DFT results

With GGA-PBEsol, we obtain for La2MnSiO6 (space group P4/mmm) a volume of 11.0 Å³/atom.
With PET-OMAD-S (machine-learned potential), we obtain for Se4TiZr (space group P-4m2) (at 2 GPa) a volume of 21.5 Å³/atom. Experiment gives Se4TiZr (P2/m) at ambient pressure a volume of 23.13 Å³/atom (diffraction).